DFT results

1. Ag2PdSn (Pm), -0.5% biaxial strain in the (100) plane: DFT-PBE density of states within about 0.2 eV of the Fermi level 0.371 states/eV per atom, energy relative to the unstrained cell 0.369 meV/atom, mean in-plane stress, positive in tension -0.613 GPa
2. Co5Cu3 (Fmm2), -1.5% biaxial strain in the (010) plane: SevenNet-0 (machine-learned potential) energy relative to the unstrained cell 4.537 meV/atom, mean in-plane stress, positive in tension -4.449 GPa
3. AlBN2 (P3m1): PBE+D3 formation energy -1.07 eV/atom
4. ordered Ge0.25Si0.75O2 (Cmmm), +3% biaxial strain in the (010) plane: DFT-PBE volume 8.9 Å³/atom
5. 15R-SiC: DFT-PBEsol density of states within about 0.2 eV of the Fermi level 0.108 states/eV per atom
6. HfSnSi2O8 (I-4m2): DFT-PBE hole mass (harmonic mean over directions) 2.349 m_e
7. Zr2AlN (P63/mmc), +2.4% biaxial strain in the (0001) plane, other dimensions held: DFT-PBEsol density of states within about 0.2 eV of the Fermi level 0.401 states/eV per atom, energy relative to the unstrained cell 19.35 meV/atom, mean in-plane stress, positive in tension 7.828 GPa
8. InGa2AlAs4 (P-4m2), -1.2% uniaxial strain along [100]: PET-OMAD-S+D3(BJ) (machine-learned potential) energy relative to the unstrained cell 0.908 meV/atom, uniaxial stress, positive in tension -1.069 GPa
9. HAsTe3 (R-3): DFT (LDA) formation energy 0.18 eV/atom
10. Fe4N (Pm-3m), -0.5% uniaxial strain along [001]: DFT-PBE density of states within about 0.2 eV of the Fermi level 0.871 states/eV per atom, spin polarisation near the Fermi level -66.18 %, largest spin moment on one atom 2.943 μB; vs experiment: unstrained Fe4N (γ' antiperovskite, Pm-3m): ordered moment = 2.01 μB (for Fe, face-centre site Fe II)
11. Li3SrAlTe4 (P-43m): HSEsol computed band gap 2.15 eV
12. GeSSe (P21/m): PBE+D3(BJ) bulk modulus 39 GPa
13. Mg3Zn2O5 (R-3m): DFT-r2SCAN mean electron effective mass 0.36 m_e
14. PbSb2O6-type CaSb2O6 (P-31m), +0.8% biaxial strain in the (10-10) plane: WC computed band gap 2.64 eV; vs experiment: unstrained CaSb2O6 (P-31m): band gap = 5.0 eV (powder, optical)
15. NbWC (P3m1): DFT-PBE density of states within about 0.2 eV of the Fermi level 0.365 states/eV per atom, mean Fermi velocity 6.210 10⁵ m/s
16. TiMo (Cmmm), +2.4% shear strain between [100] and [010]: DFT-PBEsol mean distance to the nearest neighbour 2.639 Å, shortest distance from Ti to its first shell of neighbours 2.639 Å, longest distance from Ti to its first shell of neighbours 3.139 Å